First-principles data

In2BiP (P-4m2) by PET-OMat-S (machine-learned potential) → volume 32.9 Å^3/atom
L12 Fe3Pt (Pm-3m), (111) biaxial strain, ε = +3% by MACE-MPA-0 (machine-learned potential) → volume 13.6 Å^3/atom [measured: unstrained Fe3Pt (Pm-3m): volume = 14.49 Å³/atom (diffraction)]
cubic TiS2 (Fd-3m) by DFT (PBEsol) → volume 18.5 Å^3/atom [measured: TiS2 (C2/m): volume = 39.12 Å³/atom (diffraction)]
ZrNi3Si2 (P6/mmm) by BEEF-vdW → volume 13.3 Å^3/atom
LaZrPd2Sb2 (P-3m1) by SevenNet-0 (machine-learned potential) → volume 23.2 Å^3/atom
Hf3TaAs (Pm-3m) by DFT (r2SCAN) → volume 23.0 Å^3/atom
LaZn4In (Cmmm) by hybrid DFT (HSE06) → volume 19.9 Å^3/atom
cobalt triantimonide (CoSb3) (Im-3), at a pressure of 1.5 GPa by DFT (r2SCAN) → volume 22.8 Å^3/atom [measured: CoSb3 (Im-3) at ambient pressure: volume = 23.69 Å³/atom (diffraction)]
Cs2SbF5 (Cmcm) by DFT (LDA) → volume 19.6 Å^3/atom
CdCu2ZnO4 (P-42m) by HSEsol → volume 11.3 Å^3/atom
YCu2Si2 (I4/mmm) by DFT (LDA) → volume 14.8 Å^3/atom
CaMg2CdO4 (Cmmm), +3% biaxial strain in the (001) plane by vdW-DF2 → volume 13.3 Å^3/atom
Sr2SiF8 (C2/m) by hybrid DFT (HSE06) → volume 14.4 Å^3/atom
Hf3TiSn2 (Fmm2) by DFT (r2SCAN) → volume 21.4 Å^3/atom
WMoPt4 (P4/mmm) by DFT (PBEsol) → volume 15.0 Å^3/atom
NbAu2 (P6/mmm), at a pressure of 12 GPa by optB86b-vdW → volume 16.3 Å^3/atom [measured: NbAu2 (P6/mmm) at ambient pressure: volume = 16.89 Å³/atom (diffraction)]
WAl (Fd-3m) by DFT (PBEsol) → volume 14.9 Å^3/atom
NbRuRhGa (F-43m) by hybrid DFT (HSE06) → volume 14.6 Å^3/atom
RhAsO4 (Cmmm) by DFT (LDA) → volume 9.8 Å^3/atom
BeZn3S4 (P-43m) by PET-OMat-S+D3(BJ) (machine-learned potential) → volume 18.0 Å^3/atom
dicopper tin trisulfide (Cu2SnS3) (Imm2) by MACE-MPA-0 (machine-learned potential) → volume 20.4 Å^3/atom [measured: Cu2SnS3 (Cc): volume = 20.11 Å³/atom (diffraction)]
Cu2NiIn (P4/mmm) by DFT (LDA) → volume 12.8 Å^3/atom
In2AlGaN2Sb2 (Pm) by r2SCAN+D4 → volume 21.9 Å^3/atom
post-perovskite calcium metastannate by PBEsol+D3(BJ) → volume 11.9 Å^3/atom [measured: CaSnO3 (Pm-3m): volume = 10.97 Å³/atom (diffraction)]